First-principles data

compound	symmetry	method	remark	V/N [A^3/atom]	experimental value
Ca₂GaIr₂Si	#99	GAM	-	20.9	-
In₄STe₃	#42	HISS	-	31.5	-
AuNi₄	#12	HSE06	doubtful: the cell isn't fully relaxed	13.1	-
Y4Se3STe2	C2	HSE06	-	31.6	-
F₆Mn₂Sr	#12	HSE06	not the ground state	16.0	-
Ta2NbW9	Immm	r2SCAN	-	16.3	-
AsO₃Sr	#12	SevenNet-l3i5 (machine-learned potential)	-	12.6	-
AuFe₂Pd₆	#69	MACE-MPA-0 (machine-learned potential)	-	15.1	-
AgIn2BiTe2	I-4m2	PET-OMat-S (machine-learned potential)	-	36.8	-
BaSr3Cu2Si4O14	Cm	PBEsol	-	14.1	-
CoPtZn₂	#225	PBEsol	-	12.7	-
Sc₂Se	#62	r2SCAN	-	20.5	-
AsLa₂O₂PPdPt	#25	MACE-MPA-0 (machine-learned potential)	-	18.0	-
stannite Cu₂FeS₄Sn	-	PBEsol	not the ground state	19.0	volume = 19.91 Å³/atom (diffraction)
Cl₆Fr₂Te	#225	LC-ωPBE	-	34.5	-
InGa4AlP4Sb2	Cm	PBEsol	-	23.7	-
Sr2AsBr	I41/amd	PBEsol	-	31.6	-
Bi₂O₂Sr₅	#123	SCAN	-	28.9	-
Ga₂NP	#8	HSE06	-	15.5	-
Ag₃CuS₈Si₂Zn₂	#5	PET-MAD-S 1.6+D3(BJ) (machine-learned potential)	-	19.6	-
S₂Se₆Sn₃Ta	#10	r²SCAN+D3(BJ)	-	25.0	-
Mg₂Se₄Si	#227	PBEsol	-	22.0	-
CPd₃	#182	r2SCAN	-	13.1	-
Ga₂In₃P₄Sb	#160	r2SCAN	-	25.2	-